First-principles data

CaLaFe4Ge4 (P4/mmm)
functional: GGA-PBEsol
cell volume per atom: 16.4 A^3/atom

HfZrV2Se2Te6 (Pm)
functional: HSE
magnetization M: 0.32 μ_B/atom

Ti3Co3IrAl (C222_1)
functional: r²SCAN
cell volume per atom: 13.4 A^3/atom

Ca4Bi2O (I4/mmm)
functional: GLLB-SC
electron band mass: 0.26 mₑ

Rb6H4ClF (C2/m)
functional: GW (G₀W₀@r2SCAN)
calculated VBM–CBM gap: 5.74 eV

Pu3Si2 (P4/mbm)
functional: HSE
cell volume per atom: 24.5 A^3/atom

CAl4Cl6O (R3m)
functional: SevenNet-0+D3(BJ) (machine-learned potential)
cell volume per atom: 25.4 A^3/atom

C7BrF4N (Pna2_1), at 2 gigapascals
functional: rVV10
cell volume per atom: 12.4 A^3/atom
experimental value: C7BrF4N (Pna21) at ambient pressure: volume 14.34 Å³/atom (180 K, diffraction)

Ca3Mg (Cmcm)
functional: r²SCAN
formation energy per atom: -0.01 eV atom⁻¹

Ti4IrNi3 (R-3m)
functional: HSE03
density of electronic states g(E) within roughly 0.2 eV on either side of the Fermi level: 0.914 states/eV per atom

PdCuAuIn (Pmmm)
functional: MS2
density of electronic states g(E) within roughly 0.2 eV on either side of the Fermi level: 0.381 states/eV per atom
average vF: 7.453 10⁵ m/s

YTaO4 (P-4m2), at 10 GPa
functional: WC
harmonic average of the effective mass of holes over crystal directions: 1.323 mₑ

Zr3Pd2NiAl3 (P-62m), +0.5% uniaxial strain along [11-20]
functional: GGA-PBEsol
density of electronic states g(E) within roughly 0.2 eV on either side of the Fermi level: 0.472 states/eV per atom
E_strained − E_unstrained: 0.142 meV/atom
uniaxial stress σ (positive in tension): 0.717 GPa

Nd2MnO4 (I4/mmm), lattice fixed to that of Nd2CuO4
functional: GGA-PBEsol
electron spin polarization in an energy window around EF: 69.35 %

Mg2Ti2Ir2InAl (P-4m2), under biaxial strain of -1% in the (001) plane
functional: WC
calculated VBM–CBM gap: 0.74 eV

V2Ti2O7 (Fd-3m)
functional: DFT-LDA
remark: doubtful: it includes the strain energy of another functional's geometry
formation energy per atom: -2.75 eV atom⁻¹

CsCrS2 (Immm)
functional: PET-OMat-S (machine-learned potential)
remark: doubtful: it relaxed to a cell whose proportions differ from the given one's by over 8%
softest optical mode frequency at q = 0 (negative if unstable): 11.49 cm^-1

Hf2Rh3 (I4/mmm)
functional: r²SCAN
remark: doubtful: it includes the strain energy of another functional's geometry
formation energy per atom: -0.85 eV atom⁻¹

SrSc2FeO6 (R-3)
functional: GGA-PBEsol
cell volume per atom: 12.3 A^3/atom

AlGaO3 (C2/c), under biaxial strain of -1.6% in the (001) plane
functional: DD-r2SCANH
calculated minimum direct energy gap: 6.683 eV
experimental value: AlGaO3 (alloy, R-3c): band gap 6.45 eV (film, XPS energy-loss onset)

hafnium silicate (Cmmm)
functional: r²SCAN
remark: without LO-TO splitting
maximum zone-center phonon frequency (no LO-TO splitting): 871 cm^-1
experimental value: HfSiO4 (I41/amd): highest zone-centre phonon 1022 cm⁻¹ (powder, Raman spectroscopy)

RuFeCoGa (F-43m)
functional: r²SCAN
cell volume per atom: 12.5 A^3/atom

Li2CuPS4 (I-42m)
functional: HSE
remark: doubtful: it includes the strain energy of another functional's geometry
formation energy per atom: -0.80 eV atom⁻¹

CaIr2In9 (P6/mmm)
functional: vdW-DF-cx
remark: doubtful: it includes the strain energy of another functional's geometry
formation energy per atom: -0.14 eV atom⁻¹